{"formula": "NaSc₂BiO₆", "sg": "R3, no. 146", "case": "under an applied pressure of 8 GPa", "xc": "r2SCAN", "lattice constant a [Å]": 5.397, "lattice constant c [Å]": 14.31, "density [g/cm³]": 5.767, "mean distance to the nearest neighbour [Å]": 2.059}
{"formula": "RaAu₂Cl₆", "sg": "Immm, no. 71", "xc": "PBEsol", "lattice constant a [Å]": 5.085, "lattice constant b [Å]": 6.152, "lattice constant c [Å]": 15.81, "density [g/cm³]": 5.589, "mean distance to the nearest neighbour [Å]": 2.448}
{"formula": "Li₂Ba₂PAs", "sg": "P6̄m2, no. 187", "xc": "r2SCAN", "lattice constant a [Å]": 4.566, "lattice constant c [Å]": 8.790, "density [g/cm³]": 4.127, "mean distance to the nearest neighbour [Å]": 2.894}
{"formula": "ordered MgSe₀.₅Te₀.₅", "sg": "R3̄m, no. 166", "case": "uniaxially strained by -0.5% along [11̄00]", "xc": "r2SCAN", "lattice constant a [Å]": 4.023, "lattice constant c [Å]": 19.82, "density [g/cm³]": 4.564, "mean distance to the nearest neighbour [Å]": 2.815, "shortest distance from Se to its first shell of neighbours [Å]": 2.782, "longest distance from Se to its first shell of neighbours [Å]": 2.795}
{"formula": "hexagonal-diamond Ge", "sg": "P63/mmc", "case": "-3% uniaxial strain along [1-100]", "xc": "r2SCAN", "lattice constant a [Å]": 3.913, "lattice constant c [Å]": 6.616, "density [g/cm³]": 5.396, "mean distance to the nearest neighbour [Å]": 2.416, "shortest distance from Ge to its first shell of neighbours [Å]": 2.416, "longest distance from Ge to its first shell of neighbours [Å]": 2.463, "observed": "Ge (P63/mmc): a = 3.986, c = 6.577 Å (nanostructure, synchrotron X-ray diffraction); unstrained Ge (cubic, Fd-3m): density = 5.323 g/cm³ (298 K)"}
{"formula": "LiGeNO", "sg": "Pmmn, no. 59", "xc": "r2SCAN", "lattice constant a [Å]": 2.874, "lattice constant b [Å]": 4.019, "lattice constant c [Å]": 5.996, "density [g/cm³]": 5.255, "mean distance to the nearest neighbour [Å]": 1.975, "mean distance from Ge to its 6 nearest neighbours [Å]": 1.982}
{"formula": "Ti", "sg": "P6/mmm, no. 191", "case": "uniaxially strained by -2.4% along [11̄00]", "xc": "r2SCAN", "lattice constant a [Å]": 4.496, "lattice constant c [Å]": 2.833, "density [g/cm³]": 4.730, "mean distance to the nearest neighbour [Å]": 2.652, "shortest distance from Ti to its first shell of neighbours [Å]": 2.562, "longest distance from Ti to its first shell of neighbours [Å]": 2.993, "observed": "unstrained Ti (α, hexagonal, P63/mmc): density = 4.5 g/cm³; unstrained Ti (ω, P6/mmm): a = 4.625, c = 2.813 Å"}
{"formula": "Ca₃WO₆", "sg": "C2/m, no. 12", "case": "uniaxially strained by -3% along [100]", "xc": "r2SCAN", "lattice constant a [Å]": 9.424, "lattice constant b [Å]": 5.723, "lattice constant c [Å]": 5.645, "density [g/cm³]": 5.166, "mean distance to the nearest neighbour [Å]": 2.035, "shortest distance from O to its first shell of neighbours [Å]": 1.917}